r²SCAN-L run on cubic K₂HfPoO₆ (space group Fm3̄m), Ta_Hf defect, 1/4 substitution finished: substitution energy = 0.69 eV
r²SCAN+rVV10+SOC run on TlAt (space group Fm-3m), (001) surface, 7.0 Å film finished: calculated Eg^dir = 1.770 eV
r²SCAN run on (110)-oriented CsCl-type TmAu surface (space group Pm3̄m), 7.5 Å slab (remark: doubtful: the cells may be in different spin or electronic states, so their differences needn't come from the stated change) finished: mean density of states in a window of roughly ±0.2 eV centred on EF = 1.882 states/eV per atom, spin polarization near the Fermi level = -63.12 %, maximum local spin moment = 1.515 μ_B
PET-MAD-S 1.6 (machine-learned potential) run on tetragonal CaPt₂GeSi (space group P4/nmm), neutral Ptᵢ defect, 30-atom supercell, referenced to the pure elements finished: E_form = 0.87 eV
MACE-MPA-0 (machine-learned potential) run on hexagonal CrRh₂ (space group P6₃/mmc) finished: E_f = -0.09 eV per atom
LDA run on tetragonal CeCoGe₃ (space group I4mm) finished: calculated band gap = 0.00 eV; vs measured: band gap 0 eV (a metal, no gap)
r²SCAN run on orthorhombic SrZrO₃ (space group Pnma) finished: unit cell dimension a = 5.844 Å, cell length b = 8.218 Å, c-axis lattice parameter = 5.801 Å, crystallographic density Dx = 5.408 g/cc, nearest-neighbor distance averaged over all atoms = 2.187 Å, mean bond length at the Sr site for 8-fold coordination = 2.717 Å; vs measured: a = 4.101 Å (perovskite, on the paper's own axes), density 5.48 g/cm³
HSE06 run on trigonal Sc₂Pt₃Sn (space group P3̄m1), Al_Sn defect, 1/6 substitution finished: mean density of states in a window of roughly ±0.4 eV centred on EF = 0.373 states/eV per atom